Computed values

r²SCAN predicts that Ga2Pt5Fe in #65 has a volume of 14.7 Å³ per atom.
rev-vdW-DF2 gives AuSiP in R3m a volume of 20.4 Å³ per atom.
r²SCAN gives PtPd5Mg4P6 in #71 a volume of 16.3 Å³ per atom.
r²SCAN gives Zr4GaGe7 in Pmm2 a volume of 18.2 Å³ per atom.
r2SCAN+rVV10 predicts that ZnAg2GeTe4 in #82 has a volume of 30.0 Å³ per atom.
r2SCAN+D4 predicts that Ga4LaLi2 in #166 has a volume of 18.6 Å³ per atom.
HSE gives AlAcO3 in #221 a volume of 11.4 Å³ per atom.
r²SCAN predicts that NiSc3C4 in #71 has a volume of 11.1 Å³ per atom.
vdW-DF3-opt2 gives ZrGeTe4 in Cmc21 a volume of 29.3 Å³ per atom. In the lab, it shows a volume of 29.04 Å³/atom (150 K, diffraction).
HSE06+D3 gives La2SeS2 in #164 a volume of 26.6 Å³ per atom.
HSEsol predicts that Nb2Bi2BaO9 in #36 has a volume of 13.9 Å³ per atom.
r2SCANh gives CuAlTe2 in I-42d a volume of 27.4 Å³ per atom.